| Crystal | Symmetry | Case | Functional | Remark | Average volume per atom [Å³/atom] | experiment |
|---|---|---|---|---|---|---|
| ZrW$_3$S$_4$Se$_4$ | P$\bar{6}$m2 | (0001) in-plane biaxial strain of -2.4% | GFN1-xTB (tight binding) | doubtful: it relaxed to a cell whose proportions differ from the given one's by over 8% | 18.3 | - |
| NbTaC | P3m1 | (0001) in-plane biaxial strain of -0.75% | DFT (PBEsol) | - | 13.6 | - |
| NbN (niobium(III) nitride) | P6$_3$mc | - | AM05 | - | 13.1 | NbN (Fm-3m): volume = 10.47 Å³/atom (diffraction) |
| Mg2CdZn2O5 | R3m | +2.25% biaxial strain in the (10-10) plane | PET-OMAD-S (machine-learned potential) | - | 12.9 | - |